Task: estimate the PBEsol result for BeY2As2Te in P-6m2.
Answer: volume per atom 28.7 Å³/atom

Q: What does PBE give for Pb2SO5 in C2/m (+2% biaxial strain in the (001) plane)?
A: The volume per atom is 17.0 Å³/atom.
Experimentally, unstrained Pb2SO5 (C2/m) has a volume of 15.61 Å³/atom (diffraction).

Task: estimate the PBEsol result for NiSn in Pnma.
Answer: volume per atom 16.2 Å³/atom
As measured, NiSn (P63/mmc) has a volume of 18.18 Å³/atom (diffraction).

Task: estimate the PBE+D3(BJ) result for BiSb3SeTe5 in Cm.
Answer: lattice parameter a 19.93 angstrom, unit-cell parameter b 4.256 angstrom, unit-cell edge length c 7.384 angstrom, mass density 6.898 g/cm³, ⟨dNN⟩ 2.975 angstrom and conventional-cell β 97.08 degrees

Task: estimate the SevenNet-l3i5 (machine-learned potential) result for an atomically thin sheet of FeClBr.
Answer: average in-plane Young's modulus Y2D 31.22 N/m

Task: estimate the PBE+U result for an atomically thin sheet of ordered W0.5Mo0.5Se2.
Answer: E_vac − E_CBM 3.94 eV

Task: estimate the r2SCAN result for an atomically thin sheet of Sb2Te3 (+1% biaxial strain in its plane).
Answer: E_vac − E_CBM 4.39 eV

Task: estimate the PBE+D3(BJ) result for TaWSe4 in P-3m1 (+1.6% uniaxial strain along [1-100]).
Answer: lattice parameter a 3.390 angstrom, unit-cell edge length c 25.38 angstrom, mass density 9.039 g/cm³, ⟨dNN⟩ 2.565 angstrom, shortest W–X distance (X in the first shell) 2.549 angstrom and distance from W to its farthest first-shell neighbor 2.563 angstrom
Measurements on unstrained W0.50Ta0.50Se2 (alloy, CdCl2 type, R-3m) find a density of 8.999 g/cm³ (powder, X-ray density).

Task: estimate the PBEsol result for Sc in Im-3m.
Answer: average DOS within approximately ±0.2 eV of the Fermi level 2.524 states/eV per atom, average band velocity magnitude at EF 2.335 10⁵ m/s, elastic constant C11 53.46 GPa, elastic constant C12 56.72 GPa and elastic constant C44 32.82 GPa

Q: What does rev-vdW-DF2 give for ordered HfS1.2Se0.8 in Cm (-3% biaxial strain in the (001) plane) (remark: doubtful: the gap is so narrow that the bands may be inverted)?
A: The direction-averaged hole mass mh (harmonic mean) is 0.263 m0.

Task: estimate the PBEsol result for Pb2TiSnO6 in Fm-3m.
Answer: mass density 8.793 g/cm³, ⟨dNN⟩ 2.135 angstrom, lattice parameter a 7.997 angstrom and average of the 12 shortest interatomic distances from the Pb site 2.828 angstrom

Q: What does PBEsol give for Lu2AgTl in Fm-3m (at 4.5 GPa)?
A: The average DOS within approximately ±0.2 eV of the Fermi level is 0.734 states/eV per atom and the average band velocity magnitude at EF is 2.885 10⁵ m/s.

Q: What does SCAN give for Ga2Al2P3As in R3m?
A: The theoretical Eg is 1.49 eV.

Q: What does PET-OMAD-S (machine-learned potential) give for HInO2 in Pmn21 (at 10 GPa)?
A: The volume per atom is 9.3 Å³/atom.
Measurements on HInO2 (Pmn21) at ambient pressure find a volume of 9.80 Å³/atom (diffraction).

Task: estimate the r2SCAN result for cubic BaTiO3 in Pm-3m (-3.6% uniaxial strain along [110], other dimensions held) (remark: doubtful).
Answer: direction-averaged hole mass mh (harmonic mean) 0.597 m0

Task: estimate the PBE result for ordered In0.75Ga0.125Al0.125N in Pm (at 12 GPa).
Answer: distance from Ga to its farthest first-shell neighbor 2.070 angstrom and ΔV/V0 -7.399 %

Q: What does PET-OMat-S (machine-learned potential) give for PbHgSSe in R3m?
A: The E_form is -0.24 eV atom⁻¹.

Task: estimate the PET-MAD-S 1.6 (machine-learned potential) result for Cd2ZnN2 in I4/mmm (remark: without LO-TO splitting).
Answer: highest-frequency Γ mode without LO–TO splitting 670 cm⁻¹

Task: estimate the PBEsol+D3(BJ) result for AgBiOCl2 in Cmcm.
Answer: theoretical Eg 0.94 eV

Task: estimate the r2SCAN+D3(BJ) result for AuGaSSe in Cm (-0.5% biaxial strain in the (001) plane) (remark: doubtful).
Answer: average DOS within approximately ±0.2 eV of the Fermi level 0.088 states/eV per atom

Q: What does LDA give for ordered Ga0.5Al1.5O3 in R3 (-1.5% biaxial strain in the (0001) plane)?
A: The volume per atom is 8.4 Å³/atom.

Task: estimate the r2SCAN+D3(BJ) result for ordered InSe0.25S0.75 in P1.
Answer: distance from Se to its farthest first-shell neighbor 2.687 angstrom

Q: What does PBEsol give for CsVBr3 in P63/mmc (+4.5% biaxial strain in the (10-10) plane, other dimensions held) (remark: not the ground state; without LO-TO splitting)?
A: The highest-frequency Γ mode without LO–TO splitting is 270 cm⁻¹.

Q: What does SevenNet-l3i5 (machine-learned potential) give for FeNi3Si4 in R3?
A: The lowest optical-branch frequency at the BZ center (negative for an imaginary mode) is 124.3 cm⁻¹.